First-principles data

FMg2N (No. 166); PET-OMAD-S (machine-learned potential); volume per atom: 11.0 Å³ per atom [experiment: FMg2N (I41/amd): volume = 11.00 Å³/atom (diffraction)]
Zr3Pt3Ge2C (I-4m2); rev-vdW-DF2; volume per atom: 18.8 Å³ per atom